Simulation summary

Formula  Symmetry  Case  Method  Remark  Result  experiment
KCaI₂Br  No. 63  -  PET-OMat-S+D3(BJ) (machine-learned potential)  -  aggregate shear-wave velocity V_S 1.587 km s⁻¹; Debye temperature (elastic) 158.8 K  -
Sc₃TiSn₂N₂  No. 156  -  r²SCAN  -  bulk resistivity at room temperature 20.8 uOhm cm  -
Te4Bi3AsSe2  Cm  -  optB86b-vdW  doubtful: the gap is so narrow that the bands may be crossed or inverted  calculated min. direct gap 0.145 eV  -
In₃GaGe₄O₁₄  No. 166  -  r²SCAN  -  conduction-band effective mass 0.22 m0  -
RbYS₂  No. 166  in the unit cell of CsYS₂  r²SCAN  without LO-TO splitting  ω_max(Γ) 260 cm^-1  -
Na₂Li₂CaP₂  No. 166  in the unit cell of Na₂Li₂SrP₂  r²SCAN+D3(BJ)-ATM  without LO-TO splitting  ω_max(Γ) 394 cm^-1  -
Cd3HgZn2Te6  P3m1  at 0.5 GPa  Stillinger-Weber (force field)  -  lowest optical phonon frequency at Γ (imaginary shown as negative) 22.88 cm^-1  -
HfFe5  F-43m  +2.4% uniaxial strain along [110]  PBEsol  -  lowest optical phonon frequency at Γ (imaginary shown as negative) 155.3 cm^-1  -
anatase titania  -  -  TASK  -  calculated band gap 2.98 eV  band gap 3.2 eV (anatase, bulk)
rock-salt indium(II) selenide  No. 225  -  TPSS  -  calculated band gap 0.00 eV  InSe (layered): band gap 1.29 eV (indirect)
LiZrRuAs  F-43m  -  vdW-DF-cx  -  E_form -0.60 eV/atom  -
LaPt₂Cu₂  No. 123  -  vdW-DF3-opt2  -  volume 18.4 Å3/atom  -
beta-platinum(IV) oxide  No. 58  [001] axis strained uniaxially by -3%  HSE06  -  maximum first-shell O–neighbour separation r_max 1.992 Å; mean transverse normal strain 0.966 %  -
TaVSi2Sb2  P4mm  -  PBEsol  -  mean density of states in a window of roughly ±0.2 eV centred on E_F 0.247 states/eV per atom; Hill-averaged shear modulus G_H 110.8 GPa; Young's modulus (Voigt–Reuss–Hill average) 265.3 GPa; elastic constant C11 266.7 GPa; elastic constant C12 95.05 GPa; elastic constant C13 80.73 GPa  -
Sr₃Ca₃SnS₈  No. 166  [112̄0] axis strained uniaxially by -1.5%  HSE06  -  calculated band gap 2.05 eV  -
BaCa₂I₆  No. 166  in the unit cell of BaPb₂I₆  HSE06  -  calculated band gap 4.06 eV  -
PbZn₂Te₃  No. 44  in the unit cell of HgZn₂Te₃  HSE06  -  calculated band gap 1.21 eV  -
BaCoRhGe₂  No. 119  -  HSE06  -  calculated band gap 0.00 eV  -
FeSi  Pm-3m  +3% biaxial strain in the (001) plane  PET-MAD-S 1.6 (machine-learned potential)  without LO-TO splitting  ω_max(Γ) 312 cm^-1  unstrained FeSi (cubic B20, P213): highest zone-centre phonon 436 cm⁻¹ (Raman scattering)
K₃BO₃  No. 176  -  r²SCAN  without LO-TO splitting  ω_max(Γ) 1231 cm^-1  -
wurtzite lanthanum mononitride  -  -  optB88-vdW  -  calculated min. direct gap 1.531 eV  -
HfZrTiTeSe₅  No. 1  -  r²SCAN+D3(BJ)  -  volume 25.3 Å3/atom  -
FeAlGa  No. 43  -  r²SCAN  -  volume 12.6 Å3/atom  -
ZrAgGa  C2/m  -  BEEF-vdW  -  mean density of states in a window of roughly ±0.2 eV centred on E_F 0.641 states/eV per atom  -